First-principles data

Compound & Space group & System & Method & Remark & Result & lab value \\
\hline
AgLaSeTe & No. 160 & 1 GPa & PET-MAD-S 1.6+D3(BJ) (machine-learned potential) & doubtful: the cells may differ in a second way, such as a distortion that only some of them made, so their differences needn't come from the stated change & average volume per atom 28.2 A^3/atom & - \\
BiAu$_{2}$ & No. 194 & 1 GPa & r2SCAN & - & average volume per atom 21.7 A^3/atom & BiAu2 (Fd-3m) at ambient pressure: volume = 20.87 Å³/atom (diffraction) \\
FeAuNi2 & Pmma & - & revPBE & - & magnetization M 1.12 μB per atom & - \\
Al$_{2}$Nb$_{3}$Ti$_{3}$C$_{4}$ & No. 164 & under biaxial strain of +2% in the (0001) plane & rSCAN & - & average volume per atom 13.5 A^3/atom & - \\
AlB$_{7}$P$_{8}$ & No. 42 & - & GFN1-xTB (tight binding) & doubtful & m$_{e}$* 0.67 m₀ & - \\
W$_{2}$S$_{3}$Se & No. 156 & - & PBE0@PBE & - & calculated bandgap 1.91 eV & - \\
MgCd3F8 & Immm & on the lattice of MgMn3F8 & r2SCAN & - & calculated bandgap 4.16 eV & - \\
rock-salt SnSb & Fm-3m & - & r2SCAN & - & unit cell dimension a 6.139 Å; ρ$_{calc}$ 6.903 g/cm³; mean distance to the closest neighbouring atom 3.070 Å; shortest Sb–neighbor distance in the first coordination shell 3.070 Å; distance from antimony to the furthest atom in its first coordination sphere 3.070 Å & a = 6.13 Å (diffraction), density = 6.94 g/cm³ (B1) \\
ZnGeO$_{3}$ (zinc metagermanate) & No. 15 & under uniaxial strain of +3.6% in the [001] direction & PBE & - & distance from oxygen to the furthest atom in its first coordination sphere 2.034 Å; average lateral strain 2.012 % & - \\
Tl$_{2}$Cu$_{2}$SSe$_{3}$ & No. 5 & - & r2SCAN & - & calculated bandgap 0.00 eV & - \\
W$_{3}$TeO$_{12}$ & No. 8 & 5 GPa & PBEsol & - & calculated smallest direct gap 1.069 eV & - \\
Cu$_{2}$SSe & No. 187 & 9 GPa & PBE & - & ΔV/V -9.547 % & - \\
GaInS$_{2}$ & No. 186 & - & LDA & without LO-TO splitting & ω$_{max}$(Γ) 335 cm^-1 & - \\
TiCo2Al & P4/mmm & - & r2SCAN & - & DOS within ~0.2 eV of E$_{F}$ 0.305 states/eV per atom; average Fermi velocity 4.386 10⁵ m/s; spin polarization near the Fermi level 94.64 %; largest on-site spin moment 0.871 Bohr magnetons & TiCo2Al (Fm-3m): ordered moment = 0.35 μB (for Co) \\
WCo3PtNi3 & P-4m2 & -1% uniaxial strain along [110] & EAM (force field) & - & average volume per atom 11.8 A^3/atom & - \\
Ti$_{3}$ZrSr$_{4}$O$_{12}$ & No. 47 & under biaxial strain of -0.5% in the (010) plane & PBEsol & - & harmonic average of the effective mass of holes over crystal directions 1.261 m₀; elastic strain energy 0.801 meV/atom; ⟨σ$_{∥}$⟩ (tension positive) -1.809 GPa & - \\
GaS (gallium(II) sulfide) & - & nanosheet, with the lattice vectors of GaSe & PET-OMAD-S (machine-learned potential) & - & lowest zone-center optical phonon frequency (negative if imaginary) 68.53 cm^-1 & - \\
BaSrHf2O6 & P4/mmm & - & r2SCAN & - & average volume per atom 14.2 A^3/atom & - \\
CuPtCo & No. 156 & - & PET-OMat-S (machine-learned potential) & - & lowest zone-center optical phonon frequency (negative if imaginary) 88.55 cm^-1 & - \\
InAlO3 & - & sheet, on the lattice of GaAlO3 & LAK & doubtful & IP 8.72 eV & - \\
orthorhombic NiGe & Pnma & +2.25% shear strain between [001] and [010] & SevenNet-l3i5 (machine-learned potential) & - & elastic strain energy 0.968 meV/atom; τ$_{shear}$ 1.011 GPa & - \\
Ti$_{2}$PbSrO$_{6}$ & No. 123 & under biaxial strain of -1% in the (001) plane & LDA & doubtful & m$_{e}$* 0.59 m₀ & - \\
NbZnNa$_{2}$O$_{4}$ & No. 187 & with the lattice vectors of Na$_{2}$ZnVO$_{4}$ & PBE & - & mean distance to the closest neighbouring atom 2.007 Å; average of the 2 shortest interatomic distances from the Nb site 1.896 Å & - \\
NaLaTi$_{2}$O$_{6}$ (sodium lanthanum titanate) & No. 123 & - & PW91 & - & average volume per atom 12.0 A^3/atom & - \\
HfMo2TiO8 & P2/m & +1.5% uniaxial strain along [001], other dimensions held & PBEsol & - & DOS within ~0.4 eV of E$_{F}$ 0.451 states/eV per atom; spin polarization near the Fermi level 74.57 %; largest on-site spin moment 0.964 Bohr magnetons; elastic strain energy 2.276 meV/atom; uniaxial tensile stress (negative in compression) 4.072 GPa & - \\
Janus SnSSe & - & under biaxial strain of +1% in the (0001) plane & GW (G0W0 from PBE) & - & calculated smallest direct gap 1.523 eV & - \\
Ge$_{2}$Y$_{2}$Te$_{5}$ & No. 164 & (0001) in-plane biaxial strain of +3%, no out-of-plane cell relaxation & HSE06@PBE & - & calculated smallest direct gap 1.298 eV & - \\
SnI$_{2}$ (tin diiodide) & - & nanosheet & CHGNet 0.3.0 (machine-learned potential) & - & lowest zone-center optical phonon frequency (negative if imaginary) 15.78 cm^-1 & - \\
ReMoS$_{4}$ & - & nanosheet, under an in-plane biaxial strain of -1.6% & PBE & without LO-TO splitting & ω$_{max}$(Γ) 403 cm^-1 & - \\
HgMg$_{3}$Te$_{4}$ & No. 160 & - & SevenNet-0 (machine-learned potential) & - & average volume per atom 35.1 A^3/atom & - \\
La$_{2}$O$_{3}$ (lanthanum(III) oxide) & No. 206 & with the lattice vectors of Gd$_{2}$O$_{3}$ & PBE & - & harmonic average of the effective mass of holes over crystal directions 1.440 m₀ & - \\
SnTiBa$_{2}$O$_{6}$ & No. 123 & - & r2SCAN & - & formation energy per atom -2.98 eV atom⁻¹ & - \\